Simulation summary

With r2SCAN+rVV10, we obtain for BaCaCl4 (space group P2_1/c) a volume of 26 Å³ per atom.
Calculations on Cs3Zn4Sb5O18 (space group P321) with HSE yield a calculated band gap of 3.7 eV.
In the lab, Sr2Co2O5 (Ima2) shows a volume of 13.36 Å³/atom (diffraction). With r²SCAN, we obtain for Sr2Co2O5 (space group Ima2) a volume of 13 Å³ per atom.
Calculations on GeSiO4 (space group R3) (compare: mixture) with LDA against the same mixture yield an energy in LDA above the mixture of its competing phases of 114 meV per atom.
With r²SCAN, we obtain for Cs2CdTl7 (space group P4mm) a magnetic moment of 0.0 μB per atom.
With r²SCAN, we obtain for Mn2NiCuAs2 (space group P-4m2) a largest atomic moment of 3.97 μB, a magnetisation of 1.12 T, a size of the spin polarisation at Fermi level of 100 % and a lead of parallel spins over the best other order of 110 meV per magnetic atom.
With r²SCAN, we obtain for Li2ReIrB2 (space group Fdd2) a formation energy of -0.3 eV per atom.
Calculations on Zr6CoSn2 (space group P-62m) with r²SCAN yield a density of 7.27 g/cm³, an energy above competing phases of 0 meV/atom, a cohesive energy of 5.49 eV/atom and a states at Fermi level of 0.92 per eV per atom.
As measured, CrCl3 (C2/m) has an optical gap of 3.1 eV (monoclinic layered, optical transmission). Calculations on CrCl3 (space group C2/m) with r2SCAN+U yield a calculated least direct gap of 2.73 eV.
With r2SCAN+U+rVV10, we obtain for CaMnCl4 (space group I41/a) a largest atomic moment of 4.38 μB, a magnetisation of 0.00 T and a lead of parallel spins over the best other order of -3 meV per magnetic atom.
Experimentally, NaSb3F10 (P63) has a density of 4.23 g/cm³ (measured density). With r2SCAN+D3, we obtain for NaSb3F10 (space group Cm) a density of 4.23 g/cm³ and an energy above competing phases of 56 meV/atom.
Calculations on Pb2TeSe (space group Pm) with r2SCAN+rVV10 yield a volume of 32 Å³ per atom.
With r²SCAN, we obtain for Na3Be3SiAs2 (space group P-6m2) a volume of 19 Å³ per atom.
Calculations on RbBF4 (space group I41/amd) with DD-r2SCANH with spin-orbit coupling yield an excess of the least direct gap over the band gap by DD-r2SCANH of 0.00 eV.
With r²SCAN, we obtain for BaPdS2 (space group Cmcm) a formation energy of -1.4 eV per atom.
With r²SCAN, we obtain for RbCo2F7 (space group P4/mbm) a density of 3.96 g/cm³, an energy above competing phases of 27 meV/atom and a cohesive energy of 3.99 eV/atom.
With HSEsol, we obtain for RbPbSb (space group Imm2) a calculated least direct gap of 0.34 eV, a density of 6.33 g/cm³ and an energy above competing phases of 21 meV/atom.
Calculations on sodium tetrahydridoborate (space group R-3m) with GGA-PBE yield a magnetic moment of 0.0 μB per atom.
With r²SCAN, we obtain for Fe8AlGe3 (space group Pmm2) a volume of 13 Å³ per atom.
With HSE, we obtain for Cs4Sn2I7Br5 (space group Pm) a calculated band gap of 1.3 eV.
With GGA-PBE, we obtain for LaBiCu2S4 (space group Pc) a volume of 21 Å³ per atom.
With r²SCAN, we obtain for Ca4MnS5 (space group P4/nmm) a magnetic moment of 0.0 μB per atom.
With HSE, we obtain for HeLaOBr (space group P4/nmm) a calculated band gap of 5.7 eV.
With r2SCAN+rVV10, we obtain for CsInF3 (space group Fm-3m) a density of 5.01 g/cm³, an energy above competing phases of 51 meV/atom and a cohesive energy of 3.98 eV/atom.
When HgSe (F-43m) is measured, the volume is 27.98 Å³/atom (diffraction). Calculations on mercury(II) selenide (space group R-3) with r2SCAN+rVV10 yield a volume of 32 Å³ per atom.
Calculations on Ca2Sc5O9 (space group C2/m) with GGA-PBE yield a volume of 12 Å³ per atom.
As measured, UAl4 (Imma) has a density of 6 g/cm³ (293 K). Calculations on uranium tetraaluminide (space group Imma) with r²SCAN yield a density of 6.04 g/cm³, an energy above competing phases of -2 meV/atom, a cohesive energy of 4.20 eV/atom and a states at Fermi level of 0.33 per eV per atom.
Calculations on AgSc2AsTe2 (space group P-3m1) with HSE yield a calculated band gap of 0.0 eV.
Calculations on Li5MgPbBi (space group R3m) with HSE yield a calculated least direct gap of 0.88 eV, a density of 5.08 g/cm³ and an energy above competing phases of 9 meV/atom.
Calculations on TbHCl2 (space group P63/mmc) with rev-vdW-DF2 (remark: 4f levels left out) yield a calculated least direct gap of 4.12 eV.
Calculations on LuNbNS (space group P63mc) with GGA-PBE yield a bulk modulus of 164 GPa.
Calculations on TiVB (space group P-62m) with r²SCAN yield a magnetic moment of 0.0 μB per atom.